Computed values

We ran HSE on As2 Cu4 Mg1 [P4₂/mnm] and found that its theoretical band gap is 0.00 eV.

We ran HSE on Au1 O4 Sb1 [Cc] and found that its theoretical band gap is 1.85 eV.

We ran HSE on F8 Li2 Pb1 Ru1 [C2/m] and found that its theoretical band gap is 2.64 eV.

When P1 V1 [Pnma] is calculated with r²SCAN, the theoretical band gap is 0.00 eV.

When Ag1 B1 Se2 [I4̄2d] is calculated with GW (G₀W₀@r2SCAN), the theoretical band gap is 2.81 eV.

When Pd8Au2Se [Imm2] is calculated with HSE, the theoretical band gap is 0.00 eV.

When La1 Ni10 Zr1 [Pmmm] is calculated with r²SCAN, the theoretical band gap is 0.00 eV.

We ran HSE on BaReO4 [I41/a] and found that its theoretical band gap is 1.96 eV.

When Au4 In1 Mg2 Sn1 [R3̄m] is calculated with r²SCAN, the theoretical band gap is 0.00 eV.

We ran r²SCAN on Mn1 N1 Zn1 [R3m] and found that its theoretical band gap is 0.00 eV.

We ran HSE on Ag3MnBr2F6 [C2/m] and found that its theoretical band gap is 0.00 eV.

We ran HSE on Cl4 Cs1 Rb1 Sn1 [I4mm] and found that its theoretical band gap is 2.07 eV.

We ran HSE on C₈H₆O₂N₂S₄ [P1̄] and found that its theoretical band gap is 1.80 eV.

When CdTe (F-43m) is measured, the band gap is 1.44 eV. When CdTe [Pmmn] is calculated with HSE, the theoretical band gap is 1.69 eV.

We ran r²SCAN on Li2 S1 Se3 V2 [P3m1] and found that its theoretical band gap is 0.18 eV.

When TlCuCoCl6 [P1] is calculated with HSE, the theoretical band gap is 1.29 eV.

We ran HSE on TlPdNpS3 [P21/m] and found that its theoretical band gap is 0.00 eV.

When Na3 Pu2 S6 Sn1 [C2/m] is calculated with r²SCAN, the theoretical band gap is 0.00 eV.

In experiments on CuTaN2 (R-3m), the optical gap is 1.5 eV (powder, diffuse reflectance). We ran HSE on delafossite CuTaN₂ and found that its theoretical band gap is 1.53 eV.

We ran HSE on Ac3 Bi1 Cs4 S8 [R3̄m] and found that its theoretical band gap is 3.35 eV.

We ran r²SCAN on Ag4 Al1 La1 [F4̄3m] and found that its theoretical band gap is 0.13 eV.

When ScRhAgAu [Pmmm] is calculated with r²SCAN, the theoretical band gap is 0.00 eV.

We ran r²SCAN on Dy1 Li1 O8 W2 [P2/c] (remark: 4f levels left out) and found that its theoretical band gap is 4.04 eV.

In the lab, Ca2 Si1 (Pnma) shows a band gap of 0.9 eV (298 K, from conductivity slope or optical absorption edge, not stated which). We ran HSE on Ca2 Si1 [P6₃/mmc] and found that its theoretical band gap is 0.00 eV.